DFT results

Crystal & Symmetry & Case & Method & Remark & Result & lab value \\
\hline
NbWMo$_{2}$ & #225 & at the lattice parameters of NbWCr$_{2}$ & mBEEF & - & density of states within about 0.2 eV of the Fermi energy 0.491 states/eV per atom & - \\
Ba$_{4}$NiBiO$_{8}$ & #65 & - & DFT (r2SCAN) & - & mean atomic volume 16.0 Å^3/atom & - \\
MgGaB$_{4}$ & #191 & - & DFT (r2SCAN) & - & formation enthalpy 0.09 eV/atom & - \\
Ta$_{2}$CrCo & #123 & - & DFT-PBEsol & - & Debye temperature from elastic wave velocities 319.4 K & - \\
lead metastannate & #99 & - & DFT (r2SCAN) & - & calculated direct band gap 2.941 eV & PbSnO3 (Fd-3m): band gap = 2.8 eV (powder, UV-vis diffuse reflectance) \\
ZrNbGaC & #187 & P$\bar{6}$m2 configuration, 0% heteroatomic pairs & DFT (r2SCAN) & - & mean atomic volume 15.7 Å^3/atom & - \\
Ag$_{2}$Li$_{2}$MoO$_{4}$ & #12 & at the lattice parameters of Na$_{2}$Li$_{2}$MoO$_{4}$ & HISS & - & maximum site-projected spin moment 0.612 Bohr magnetons & - \\
LiTlO & #12 & - & MACE-MPA-0+D3(BJ) (machine-learned potential) & - & formation enthalpy -1.30 eV/atom & - \\
Ru$_{2}$BiO$_{6}$ & #162 & biaxially strained by +1% in the (0001) plane & DFT (LDA) & doubtful: the average over energy may be far from the value at the Fermi level itself, and can even change the other way & density of states within about 0.2 eV of the Fermi energy 0.782 states/eV per atom & - \\
TiNi$_{5}$Cu$_{10}$ & #65 & - & TM & - & density of states within about 0.4 eV of the Fermi energy 0.723 states/eV per atom & - \\
CaAgZnSi$_{2}$ & #22 & ordered variant in F222 & SevenNet-l3i5 (machine-learned potential) & - & bulk modulus B 71 GPa & - \\
Ta$_{7}$Co & #229 & - & DFT-PBEsol & - & density of states within about 0.2 eV of the Fermi energy 1.068 states/eV per atom & - \\
Ba$_{3}$CaTe$_{4}$ & #123 & - & DFT (r2SCAN) & - & electron effective mass 0.39 m0 & - \\
sodium chlorostannate & #225 & - & DFT (r2SCAN) & doubtful & hole effective mass m$_{h}$* harmonically averaged over directions 1.358 m0 & - \\
BaHSI & #186 & - & DFT (LDA) & - & polycrystalline shear modulus in the Voigt-Reuss-Hill approximation 4.29 GPa; modulus of elasticity (Hill average) 12.12 GPa; elastic stiffness coefficient c$_{11}$ 29.43 GPa; elastic stiffness coefficient c$_{12}$ 26.99 GPa; elastic stiffness coefficient c$_{13}$ 15.63 GPa & - \\
SiN2 & Pa-3 & -2.4% biaxial strain in the (001) plane & hybrid DFT (HSE06) & - & electron effective mass 0.65 m0 & - \\
BaRuO$_{4}$ & #141 & - & DFT-PBEsol & - & calculated band gap E$_{g}$ 0.55 eV & - \\
Pb$_{2}$CdS$_{2}$Se & #12 & - & PET-MAD-S 1.6 (machine-learned potential) & - & bulk modulus B 57 GPa & - \\
VCo & #221 & -1.5% uniaxial strain parallel to [111] & DFT (LDA) & - & density of states within about 0.2 eV of the Fermi energy 1.512 states/eV per atom; mean Fermi velocity ⟨v$_{F}$⟩ 2.431 10⁵ m/s; spin polarization around the Fermi energy 25.86 %; maximum site-projected spin moment 1.032 Bohr magnetons; MCA energy (positive for easy-axis anisotropy) 0.003 meV/atom; magnetocrystalline anisotropy energy per unit volume (positive values favor an easy axis) 0.043 MJ/m³ & - \\
LaZr$_{2}$Ge & #63 & - & MACE-MPA-0 (machine-learned potential) & without LO-TO splitting & highest Γ-point phonon frequency 146 cm^-1 & - \\
Rb$_{3}$TaTe$_{4}$ & #217 & biaxially strained by +3.6% in the (001) plane & DFT-PBEsol & - & calculated band gap E$_{g}$ 1.32 eV & - \\
Rb$_{2}$LiScH$_{6}$ & #225 & - & HSE12 & - & calculated direct band gap 4.868 eV & - \\
1T-vanadium(IV) sulfide & - & - & RPA@PBEsol & doubtful: it includes the strain energy of another functional's geometry & formation enthalpy -1.02 eV/atom & - \\
Pd4Ag2Hg & Immm & - & SevenNet-0 (machine-learned potential) & - & formation enthalpy -0.09 eV/atom & - \\